Fe2CdSi (space group #123) / DFT (PBEsol) / volume: 12.6 Å³/atom
Cu2SiSe3 (space group #14), biaxial ε_∥ = -0.75%, (001) plane / PET-MAD-S 1.6 (machine-learned potential) / volume: 20.6 Å³/atom
strontium aluminum niobate (Sr2AlNbO6) (space group #123), -2% axial strain in the [001] direction / DFT (r2SCAN) / volume: 11.9 Å³/atom
Mg2ZnSe2Te (space group #119) / DFT (PBEsol) / volume: 27.0 Å³/atom
K2NaUCl6 (space group #225) / SevenNet-0 (machine-learned potential) / volume: 32.6 Å³/atom
C4H4N8O2 (space group #14) / MACE-MPA-0+D3(BJ) (machine-learned potential) / volume: 11.0 Å³/atom; vs experiment: volume 10.03 Å³/atom (153 K, diffraction)
Fe2Pt (space group #164), external pressure of 20 GPa / DFT (PBEsol) / volume: 11.9 Å³/atom
NpAu2Ge2 (space group #139) / DFT (r2SCAN) (remark: not the ground state) / volume: 20.2 Å³/atom
HfFeAl5 (space group #123), external pressure of 10 GPa / DFT (PBEsol) / volume: 14.7 Å³/atom
C6H18Cl4P2Si (space group #14) / rVV10 / volume: 10.9 Å³/atom; vs experiment: volume 11.17 Å³/atom (120 K, diffraction)
Ba2MgSeO6 (space group Fm-3m) / PET-OMat-S (machine-learned potential) / volume: 13.2 Å³/atom
RuPtAl2 (space group #123) / PET-OMat-S (machine-learned potential) / volume: 13.9 Å³/atom
RuRhCo2Al4 (space group #139), biaxial ε_∥ = -1.5%, (001) plane / DFT (PBEsol) / volume: 12.0 Å³/atom
CdPb4Se5 (space group #139), biaxial ε_∥ = +1%, (110) plane / DFT (PBEsol) / volume: 27.8 Å³/atom
Fr3HCl2 (space group P-3m1) / hybrid DFT (HSE06) / volume: 42.9 Å³/atom
MgCd2Zn3S6 (space group #156), biaxial ε_∥ = -1%, (11-20) plane / DFT (r2SCAN) / volume: 21.7 Å³/atom
MAX-phase V2GaC, biaxial ε_∥ = -1%, (0001) plane / r2SCAN+D3(BJ)-ATM+SOC / volume: 11.5 Å³/atom
InAlB2As4 (space group I-42m) / LAK / volume: 19.9 Å³/atom
niobium pentoxide (Nb2O5) (space group #51), biaxial ε_∥ = +2%, (001) plane / DFT (r2SCAN) / volume: 12.8 Å³/atom; vs experiment: unstrained Nb2O5 (C2/c): volume 11.91 Å³/atom (diffraction)
potassium trisulfide (K2S3) (space group #36) / SevenNet-0+D3(BJ) (machine-learned potential) (remark: doubtful: it relaxed to a cell whose proportions differ from the given one's by over 8%) / volume: 25.9 Å³/atom; vs experiment: volume 27.08 Å³/atom (diffraction)
NaLaTl2I6 (space group #146) / DFT (r2SCAN) / volume: 45.8 Å³/atom
ScI3 (space group P63/m), started as P63/m / r2SCAN+D3(BJ) / volume: 41.8 Å³/atom
Ba2SrS3 (space group #164) / DFT (PBEsol) / volume: 30.0 Å³/atom
Ta2W6NbCr (space group Amm2) / MACE-MPA-0 (machine-learned potential) / volume: 16.3 Å³/atom